Calculated properties

Q: What does HSE06 give for a (10-10) slab of CdCo2F6 (space group P-31m) (13.4 Å film)?
A: The electron affinity (EA) is 3.29 eV.

Task: estimate the Hartree-Fock result for Sn3PbF12 (space group P4/mmm) (remark: doubtful: the cell's symmetry or starting geometry may have kept it from a lower structure).
Answer: calculated VBM–CBM gap 8.40 eV

Q: What does vdW-DF-C09 give for a (10-10) slab of CaPtAl (space group P-62m) (11.8 Å film) (remark: doubtful)?
A: The near-Fermi-level density of states (DOS, window half-width ≈ 0.2 eV) is 0.463 states/eV per atom.

Task: estimate the r²SCAN+rVV10 result for neutral chromium on the yttrium site (Cr_Y) in Y2CrMnO6 (space group P2_1/c) (40-atom cell, from the pure elements) (remark: not the ground state; doubtful: it includes the strain energy of another functional's geometry).
Answer: ΔEf 5.47 eV

Task: estimate the TASK result for a 2D sheet of PtS2Cl2 (space group C2/m) (2 layers).
Answer: ionization potential 7.14 eV

Task: estimate the r²SCAN-L result for a tin dopant on a silicon site (Sn_Si) in Sc3PdAl3Si2 (space group P31m) (1 in 6).
Answer: substitution energy 0.86 eV

Q: What does PBEsol+DMFT give for a zinc dopant on a magnesium site (Zn_Mg) (site 2 of 5) in Mg15Mn (space group P-6m2) (1 in 30)?
A: The largest local d moment surviving at long times in the paramagnet is 3.328 μ_B and the maximum short-time (τ = 0) d-shell moment is 3.443 μ_B.

Q: What does r²SCAN+SOC give for a (110) slab of Y4Au3Zn (space group P4/mmm) (7.5 Å film)?
A: The calculated VBM–CBM gap is 0.00 eV.

Q: What does PBEsol give for neutral indium on the bismuth site (In_Bi) in In2SbBi (space group I-42d) (32-atom cell, from the pure elements) (remark: doubtful)?
A: The ΔEf is 0.64 eV.

Task: estimate the r2SCAN result for L12 NbRu3.
Answer: near-Fermi-level density of states (DOS, window half-width ≈ 0.2 eV) 1.032 states/eV per atom and ⟨vF⟩ 5.146 10⁵ m/s

Task: estimate the r²SCAN+D3(BJ)-ATM result for a scandium dopant on a titanium site (Sc_Ti) in Hf2TiSiO8 (space group I-4m2) (1 in 4) (remark: doubtful: it includes the strain energy of another functional's geometry).
Answer: substitution energy 2.95 eV

Task: estimate the PET-OMat-S (machine-learned potential) result for Y8CoAu2 (space group C2/m).
Answer: average volume per atom 26.5 Å³ per atom

Q: What does rVV10 give for neutral platinum on the germanium site (Pt_Ge) in PtGeTe (space group Pca2_1) (24-atom cell, from the pure elements) (remark: doubtful: it includes the strain energy of another functional's geometry)?
A: The ΔEf is 1.93 eV.

Task: estimate the r2SCAN result for ZrTiAs2Te2 (space group Imm2) (remark: doubtful: it includes the strain energy of another functional's geometry).
Answer: ΔHf -0.87 eV atom⁻¹

Task: estimate the PBEsol result for CaNiSi2 (space group Cmcm).
Answer: b-axis length 6.663 Å, ρ 3.828 g/cc, average nearest-neighbor distance 2.480 Å and mean nearest-neighbour (NN) distance of nickel for a coordination number of 6 2.320 Å

Q: What does r2SCAN give for a palladium dopant on a gold site (Pd_Au) in ZrAuCu (space group P-6m2) (11.1% Pd)?
A: The lattice parameter a is 4.464 Å, the unit-cell parameter c is 2.930 Å, the doped-site bond distance d_avg, averaged over the 11 nearest neighbours is 2.833 Å and the relative variation of the volume per atom is -0.517 %.

Q: What does rev-vdW-DF2 give for the (11-20) surface of BaCu (space group R-3m) (8.7 Å film)?
A: The near-Fermi-level density of states (DOS, window half-width ≈ 0.2 eV) is 0.690 states/eV per atom.

Q: What does HSE06 give for a neutral hydrogen interstitial (H_i) in Ca4Sb2S (space group I-42d) (28-atom cell, from the pure elements) (remark: doubtful: it includes the strain energy of another functional's geometry)?
A: The ΔEf is 0.78 eV.

Q: What does HSE06 give for a (11-20) slab of tungsten diboride (WB2) (space group R-3m) (9.0 Å film)?
A: The calculated VBM–CBM gap is 0.00 eV.
Measurements on bulk WB2 (P63/mmc) find a band gap of 0 eV (metallic, no gap).

Task: estimate the PBEsol result for Mg4TeSe3 (space group Pm-3m).
Answer: average volume per atom 21.7 Å³ per atom

Q: What does PET-MAD-S 1.6 (machine-learned potential) give for neutral tellurium on the arsenic site (Te_As) in Sc8As3Te4S (space group R-3m) (32-atom cell, from the pure elements)?
A: The ΔEf is 0.85 eV.

Q: What does PBEsol give for Zr substituting for Ga in Cr2GaC MAX phase (space group P63/mmc) (1 in 8)?
A: The substitution energy is -0.10 eV.

Task: estimate the r²SCAN+D3(BJ) result for MoW2VSe5Te3 (space group Pm).
Answer: average volume per atom 22.4 Å³ per atom

Q: What does HSE06 give for neutral rhodium on the antimony site (Rh_Sb) (4-fold site) in Sr2Rh4GeSb3 (space group P-4m2) (30-atom cell)?
A: The near-Fermi-level density of states (DOS, window half-width ≈ 0.4 eV) is 0.487 states/eV per atom.

Q: What does MVS give for NaLiZnTe2 (space group P3m1)?
A: The orientationally averaged effective hole mass (harmonic average) is 0.596 mₑ.

Task: estimate the LDA result for a neutral Al-on-Ag antisite (site 3 of 4) in Ag8Al3 (space group C2/m) (33-atom cell, Al-rich) (remark: doubtful: it includes the strain energy of another functional's geometry).
Answer: ΔEf -0.10 eV

Q: What does r²SCAN+D3(BJ) give for a sheet of PtV2Te6?
A: The near-Fermi-level density of states (DOS, window half-width ≈ 0.4 eV) is 0.446 states/eV per atom, the spin polarisation in the vicinity of the Fermi level is 45.42 % and the largest local spin magnetic moment μ_spin is 1.697 μ_B.

Task: estimate the SOGGA result for MnSe (space group P4/nmm).
Answer: largest local spin magnetic moment μ_spin 3.847 μ_B

Task: estimate the vdW-DF-cx result for the (100) surface of phi-AgIn2 (space group I4/mcm) (10.2 Å film).
Answer: work function Φ 3.79 eV

Q: What does HSE06 give for a (110) slab of Cd2OSe (space group I-42d) (3.9 Å film)?
A: The average nearest-neighbor distance is 2.207 Å, the film thickness (nucleus to nucleus) is 3.162 Å and the min. internuclear distance is 2.090 Å.

Task: estimate the r2SCAN result for a (110) slab of Ti2TaRh3 (space group P4/mmm) (4.1 Å film).
Answer: γ_surf 2.20 J/m2

Q: What does rVV10 give for AlGa3Te10 (space group P1) (remark: doubtful: it relaxed to a cell whose proportions differ from the given one's by over 8%)?
A: The orientationally averaged effective hole mass (harmonic average) is 0.274 mₑ, the modulus of rigidity (Hill average) is 13.15 GPa, the VRH-averaged elastic modulus E is 33.01 GPa, the highest Γ-point phonon frequency of the simulation cell is 323.8 cm⁻¹, the mixing energy relative to Al2Te5 and Ga2Te5 in the C2/m structure is 0.454 meV/atom and the ν_VRH is 0.255.